{"compound": "K3SmAs2S8", "space_group": "C2/c", "method": "SCAN", "lattice constant a [Å]": 10.418, "lattice constant b [Å]": 18.895, "lattice constant c [Å]": 8.852, "cell angle β [degrees]": 116.83}
{"compound": "pyrophanite (MnTiO3)", "method": "r2SCAN+D4", "calculated band gap [eV]": 1.9}
{"compound": "bcc Ba", "experiment": "bulk modulus 10.3 GPa (bcc)", "method": "HSEsol", "bulk modulus [GPa]": 9}
{"compound": "MnV2O4", "space_group": "Fd-3m", "experiment": "volume 11.04 Å³/atom (diffraction)", "method": "r2SCAN+rVV10", "volume [Å³/atom]": 11}